First-principles data

HSE06 hybrid DFT run on F₆InSb (C2/m), +3% [100] uniaxial strain finished: lattice parameter a = 10.62 angstrom, lattice parameter b = 6.011 angstrom, c = 6.051 angstrom, density ρ = 3.751 g/cc, average nearest-neighbor distance = 2.101 angstrom, d_min(In–first shell) = 2.088 angstrom
HSE06 hybrid DFT run on Pb3STeSe (C2/m), -2.4% biaxial strain in the (100) plane finished: lattice parameter a = 23.28 angstrom, lattice parameter b = 4.292 angstrom, c = 7.443 angstrom, density ρ = 8.103 g/cc, average nearest-neighbor distance = 3.042 angstrom, d_min(Pb–first shell) = 2.959 angstrom
r2SCAN meta-GGA run on Mg₄Mo₃N₈W (Imm2), -1% biaxial strain parallel to (001) finished: lattice parameter a = 2.883 angstrom, lattice parameter b = 20.85 angstrom, c = 5.067 angstrom, density ρ = 7.427 g/cc, average nearest-neighbor distance = 2.114 angstrom, d_min(N–first shell) = 2.107 angstrom
r2SCAN meta-GGA run on Ru2PtAl3 (P4/mmm), at 20 GPa finished: lattice parameter a = 2.941 angstrom, c = 8.696 angstrom, density ρ = 10.56 g/cc, average nearest-neighbor distance = 2.504 angstrom, d_min(Ru–first shell) = 2.471 angstrom, longest center-to-vertex distance in the Ru coordination polyhedron = 2.534 angstrom
r2SCAN meta-GGA run on YBa2Ag3O6 (P4/mmm), at 8 GPa finished: lattice parameter a = 4.002 angstrom, c = 11.84 angstrom, density ρ = 6.859 g/cc, average nearest-neighbor distance = 2.177 angstrom, d_min(Ag–first shell) = 1.979 angstrom, longest center-to-vertex distance in the Ag coordination polyhedron = 2.006 angstrom
rVV10 run on SnO (stannous oxide) (Cmc2₁) finished: lattice parameter a = 4.620 angstrom, lattice parameter b = 5.314 angstrom, c = 12.23 angstrom, density ρ = 5.958 g/cc, average nearest-neighbor distance = 2.183 angstrom; vs measured: a = 5, b = 5.72, c = 11.12 Å (diffraction, on the paper's own axes); SnO (tetragonal, P4/nmm): density = 6.446 g/cm³
r2SCAN meta-GGA run on NbAs (niobium arsenide) (Cmcm) finished: lattice parameter a = 3.491 angstrom, lattice parameter b = 9.337 angstrom, c = 12.67 angstrom, density ρ = 8.100 g/cc, average nearest-neighbor distance = 2.610 angstrom; vs measured: NbAs (tetragonal, I41md): density = 7.93 g/cm³
HSE06 hybrid DFT run on CsI₂KO₆ (Pm), +0.75% biaxial strain parallel to (001) finished: lattice parameter a = 4.614 angstrom, lattice parameter b = 6.537 angstrom, c = 6.555 angstrom, density ρ = 4.385 g/cc, average nearest-neighbor distance = 2.051 angstrom, d_min(K–first shell) = 2.920 angstrom
HSE06 hybrid DFT run on AuCs₂CuI₆ (I4/mmm) finished: lattice parameter a = 8.389 angstrom, c = 12.30 angstrom, density ρ = 4.940 g/cc, average nearest-neighbor distance = 2.909 angstrom
r2SCAN meta-GGA run on YAlO3 (Pnma), +3% biaxial strain in the (100) plane finished: lattice parameter a = 5.200 angstrom, lattice parameter b = 7.597 angstrom, c = 5.336 angstrom, density ρ = 5.164 g/cc, average nearest-neighbor distance = 1.994 angstrom, d_min(O–first shell) = 1.911 angstrom; vs measured: YAlO3 (Pnma): a = 5.32 Å (powder XRD, on the paper's own axes); unstrained YAlO3 (perovskite, Pnma): density = 5.35 g/cm³ (from unit-cell volume)
r2SCAN meta-GGA run on Ge₂In₂TiV₃ (P3m1) finished: lattice parameter a = 3.399 angstrom, c = 14.18 angstrom, density ρ = 6.735 g/cc, average nearest-neighbor distance = 2.533 angstrom
HSE06 hybrid DFT run on AsB₂Sb (Cm), +3% [100] uniaxial strain finished: lattice parameter a = 13.54 angstrom, lattice parameter b = 3.514 angstrom, c = 8.400 angstrom, density ρ = 5.665 g/cc, average nearest-neighbor distance = 2.128 angstrom, d_min(As–first shell) = 2.036 angstrom